Q: What does DFT-PBE give for LiMgCl₃ in Cmc2₁?
A: The formation energy is -1.9 eV per atom.

Task: estimate the PBE0 result for SrGe(BO3)2 in P21/c.
Answer: theoretical band gap 7.2 eV

Task: estimate the DFT-PBE result for PdCl2 in P4/mmm.
Answer: volume 34 Å³ per atom
In the lab, PdCl2 (Pnnm) shows a volume of 23.33 Å³/atom (diffraction).

Q: What does r²SCAN+U give for Li₃CrO₄ in Pmn2₁?
A: The magnetic moment is 0.1 μB per atom.

Q: What does DFT (r2SCAN) give for C14 Laves phase KAu₂?
A: The volume is 23 Å³ per atom.
In experiments on it, the volume is 22.34 Å³/atom (diffraction).

Q: What does DFT (r2SCAN) give for TlZnCl₄ in P-3?
A: The density is 4.30 g/cm³, the energy above competing phases is 33 meV/atom and the cohesive energy is 2.60 eV/atom.

Q: What does DFT (r2SCAN) give for LiAsO2 in C2/c?
A: The formation energy is -1.7 eV per atom.

Task: estimate the r²SCAN+rVV10 result for Rb₂MnBr₆ in Fm-3m.
Answer: formation energy -1.4 eV per atom

Q: What does hybrid DFT (HSE06) give for Sr₃I₆Br₂ in C2/m?
A: The magnetic moment is 0.0 μB per atom.

Q: What does r²SCAN+U give for EuCr₂O₄ in P2/c?
A: The magnetic moment is 1.0 μB per atom.

Task: estimate the DFT (r2SCAN) result for MgRh2H5 in I4mm.
Answer: density 5.89 g/cm³, cohesive energy 3.15 eV/atom and states at Fermi level 0.13 per eV per atom

Task: estimate the DFT-PBE result for TiTaN₂ in P6₃/mmc.
Answer: formation energy -1.4 eV per atom

Task: estimate the DFT (r2SCAN) result for Ni₅PdSbTe₂ in I4mm.
Answer: shear modulus 35 GPa and Young's modulus 94 GPa

Task: estimate the DFT (r2SCAN) result for Sr₂P₂S₆ in P2₁/c.
Answer: magnetic moment 0.0 μB per atom

Task: estimate the DFT (r2SCAN) result for KScTi₂O₆ in Pmc2₁.
Answer: volume 11 Å³ per atom

Q: What does r²SCAN+rVV10 give for pyroxene NaMnGe₂O₆?
A: The theoretical least direct gap is 0.91 eV.

Q: What does DFT (r2SCAN) give for NaMn₂PO in P4mm?
A: The density is 3.44 g/cm³, the energy above competing phases is 143 meV/atom and the cohesive energy is 3.83 eV/atom.

Q: What does r²SCAN+U give for Rb6V11O28 in Pm?
A: The density is 3.72 g/cm³ and the energy above competing phases is 29 meV/atom.

Q: What does DFT (r2SCAN) give for MnTi₃N₄ in I4/mmm?
A: The volume is 9 Å³ per atom.

Task: estimate the r²SCAN+U result for K₂CoPdF₆ in P4/mmm.
Answer: theoretical band gap 1.9 eV

Q: What does DFT (r2SCAN) give for LiCu₂VO₄ in Pmn2₁?
A: The magnetic moment is 0.0 μB per atom.

Task: estimate the DFT (r2SCAN) result for CrIr₃ in P6₃/mmc.
Answer: shear modulus 175 GPa and Young's modulus 443 GPa

Task: estimate the DFT (r2SCAN) result for Na₂MnTeO₆ in P-31c.
Answer: magnetic moment 0.0 μB per atom

Task: estimate the DFT (r2SCAN) result for Zr6BeAs2 in P-62m.
Answer: density 6.70 g/cm³, energy above competing phases -6 meV/atom, cohesive energy 5.63 eV/atom and states at Fermi level 0.51 per eV per atom

Task: estimate the DFT (r2SCAN) result for BeCO₃ in Ama2.
Answer: density 2.22 g/cm³, energy above competing phases 14 meV/atom and cohesive energy 6.03 eV/atom

Q: What does r²SCANh give for TiO₂-II?
A: The volume is 10 Å³ per atom.
In the lab, TiO2 (P42/mnm) shows a volume of 10.38 Å³/atom (diffraction).

Q: What does r²SCAN+rVV10 give for ZrBr in R-3m?
A: The theoretical band gap is 0.0 eV.

Q: What does HISS give for NaMoS₂ in P-1?
A: The theoretical band gap by HISS is 1.62 eV and the theoretical excess of the least direct gap over the band gap by HISS is 0.00 eV.

Task: estimate the DFT (r2SCAN) result for BaSrPtH₆ in C222₁.
Answer: volume 13 Å³ per atom

Task: estimate the hybrid DFT (HSE06) result for lonsdaleite (C).
Answer: theoretical least direct gap 6.35 eV
In the lab, C (diamond, Fd-3m) shows a smallest direct gap of 7.3 eV (298 K).

Q: What does r²SCAN+U give for KFe₅O₆ in P1?
A: The volume is 11 Å³ per atom.

Q: What does DFT (r2SCAN) give for YbCuPb in P6₃/mmc?
A: The density is 10.93 g/cm³, the energy above competing phases is 51 meV/atom, the cohesive energy is 3.29 eV/atom and the states at Fermi level is 0.79 per eV per atom.